First-principles data

hafnium lead carbide MAX phase | optB88-vdW | mean atomic volume: 18.1 Å^3/atom
AlBNAs (R3m) | RPBE+D3 | computed energy gap: 0.30 eV
alpha-quartz GeO2 (P3121) | LDA | D_calc: 4.476 g/cc | a-axis length: 4.889 Å | lattice constant c: 5.626 Å [measured: density 4.228 g/cm³ (α-quartz type, 298 K), a = 4.987, c = 5.652 Å (α-quartz type, 299 K)]
antiperovskite Sc3AlC (Pm-3m) | PBE | K0: 101 GPa
cubic indium sesquioxide | r2SCAN | a-axis length: 10.18 Å | D_calc: 6.995 g/cc | avg. NN distance rNN: 2.144 Å | shortest In nearest-neighbour distance: 2.139 Å | d_max from In to its first coordination shell: 2.233 Å [measured: a = 10.117 Å (C-rare earth, 298 K), density 7.18 g/cm³ (cubic, 298 K)]
triclinic BaV₃Mn₄O₁₂ (P1, triclinic) | PBE+U | net spin moment: 1.05 Bohr magnetons per atom
La4S3Te3 (R3m) | PBE+D3(BJ) | mean atomic volume: 32.4 Å^3/atom
trigonal Sn₄Ge₇Si (P3m1, trigonal) | PET-OMAD-S (machine-learned potential) | mean atomic volume: 26.2 Å^3/atom
natisite-type lithium vanadyl silicate | r2SCAN | computed lowest unoccupied minus highest occupied band energy on the Brillouin-zone sampling grid (can exceed the band gap, 0 if smaller than 0.1 eV): 1.32 eV
trigonal In₃GaSe₃S (P3m1, trigonal), under biaxial strain of -1% in the (0001) plane | MACE-MPA-0+D3(BJ) (machine-learned potential) | mean atomic volume: 27.8 Å^3/atom
alpha-aluminum orthophosphate, under biaxial strain of +2% in the (0001) plane | PET-MAD-S 1.6+D3(BJ) (machine-learned potential) | mean atomic volume: 13.1 Å^3/atom [measured: unstrained AlPO4 (P3121): volume 12.86 Å³/atom (diffraction)]
cubic PtMn₃ (Pm3̄m, cubic) | LDA | net spin moment: 0.34 Bohr magnetons per atom